First-principles data

crystal, symmetry, case, theory, remark, result, measured
LiNbO3-type magnesium titanate, -, -, r²SCAN+rVV10, -, bulk modulus 182 GPa, "MgTiO3 (R-3): bulk modulus 161 GPa (single crystal, high-pressure single-crystal X-ray diffraction)"
Ge2Sb2SeTe4, Cm, -0.8% biaxial strain in the (001) plane, DFT-PBEsol, -, longest distance from Sb to its first shell of neighbours 3.127 Å; strain normal to the (001) plane 0.361 %, -
InGa2PSb2, Imm2, +1.6% uniaxial strain along [100], DFT-PBEsol, -, longest distance from In to its first shell of neighbours 2.778 Å; mean transverse strain -0.400 %, -
Fe2Pt3Ni3, P-4m2, -3% biaxial strain in the (001) plane, AM05, -, density of states within about 0.2 eV of the Fermi level 0.859 states/eV per atom; spin polarisation near the Fermi level -52.38 %; largest spin moment on one atom 3.022 μB, -
AlB7P8, Pmm2, -, r²SCAN+D3(BJ), -, volume 16.9 Å³/atom, -
MgZn2O3, Imm2, -2.4% uniaxial strain along [001], SevenNet-0 (machine-learned potential), -, "energy relative to the unstrained cell 1.157 meV/atom; uniaxial stress, positive in tension -1.191 GPa", -
2H-WSe2, P63/mmc, -, PET-OMat-S+D3(BJ) (machine-learned potential), -, lowest optical phonon at the zone centre (negative if imaginary) 22.07 cm⁻¹, -
Sc2Cd3SnO8, Cm, +1% uniaxial strain along [001], DFT-r2SCAN, -, lattice constant a 18.36 Å; lattice constant b 3.351 Å; lattice constant c 6.443 Å; density 5.712 g/cm³; mean distance to the nearest neighbour 2.085 Å; shortest distance from O to its first shell of neighbours 1.980 Å, -
VPtTe4, P2/m, -1.6% uniaxial strain along [100], PBE+D3(BJ), -, volume 24.4 Å³/atom, -
PbSrHfSnO6, P4/mmm, -, DFT-PBEsol, -, energy of formation -2.47 eV/atom, -
LaCuOSe (lanthanum copper oxyselenide), P4/nmm, "+2% biaxial strain in the (001) plane, other dimensions held", DFT-PBE, -, mean distance to the nearest neighbour 2.478 Å; shortest distance from Se to its first shell of neighbours 2.551 Å; longest distance from Se to its first shell of neighbours 2.551 Å, -
Ta5B6, Cmmm, -, DFT-r2SCAN, -, volume 10.6 Å³/atom, volume 10.61 Å³/atom (diffraction)
ScTi6Nb, P-6m2, -, DFT (LDA), -, energy of formation 0.06 eV/atom, -
Ba2TiSnO6, Pmm2, at 6 GPa, rigid-ion Morse (force field), doubtful, volume 13.0 Å³/atom, -
Hf2TiSnS8, -, "freestanding sheet, +0.5% uniaxial strain in its plane, at right angles to a shortest lattice vector", DFT-PBEsol, doubtful: the differences between the cells may be largely numerical noise or rounding, hole mass (harmonic mean over directions) 0.322 m_e, -
thenardite (sodium sulfate), -, +1.5% biaxial strain in the (001) plane, DFT-r2SCAN, -, theoretical band gap 5.90 eV, -
wurtzite-stannite Cu2MnGeS4, -, -, DFT-PBE, doubtful: the gap is so narrow that the bands may be inverted, mean electron mass 1.40 m_e, -
Zn3InGaO6, R3m, -, DFT-r2SCAN, -, energy of formation -1.79 eV/atom, -
Cd3MnS4, Amm2, -, PET-OMat-S (machine-learned potential), -, energy of formation -0.62 eV/atom, -
HfTiN, Pmn2_1, +1.6% uniaxial strain along [010], DFT-r2SCAN, -, lattice constant a 3.130 Å; lattice constant b 5.269 Å; lattice constant c 5.041 Å; density 9.602 g/cm³; mean distance to the nearest neighbour 2.137 Å; shortest distance from N to its first shell of neighbours 2.096 Å, -
Cu4InGa3O8, P-3m1, +2% biaxial strain in the (10-10) plane, DFT-r2SCAN, -, theoretical smallest direct gap 1.420 eV, -
Li2AuSn, F-43m, -1.2% biaxial strain in the (111) plane, DFT-r2SCAN, -, volume 16.7 Å³/atom, unstrained Li2AuSn (F-43m): volume 16.68 Å³/atom (diffraction)
GaAlNSb, P3m1, -, DFT-PBEsol, -, energy of formation -0.15 eV/atom, -
ZrIrSi, Pnma, on the lattice of TaIrSi, DFT-PBEsol, -, density of states within about 0.4 eV of the Fermi level 0.514 states/eV per atom, -